Calculated properties

Pb2SSe (space group C2/m), +3% biaxial strain in the (001) plane by DFT (r2SCAN) => calculated E_gap 0.46 eV; vs expt.: unstrained PbS0.5Se0.5 (alloy, Fm-3m): band gap 0.33 eV (300 K)
orthorhombic ZrHf3N4 (space group No. 65), 6 GPa by LAK => calculated E_gap 0.00 eV